We ran DFT-PBEsol on B1 RbH and found that its V/N is 26.0 Å^3/atom. When RbH (Fm-3m) is measured, the volume is 27.50 Å³/atom (diffraction).
We ran DFT-PBEsol on antifluorite Rb2S (-1.2% biaxial strain in the (110) plane) and found that its V/N is 37.0 Å^3/atom. In the lab, unstrained Rb2S (Fm-3m) shows a volume of 37.31 Å³/atom (diffraction).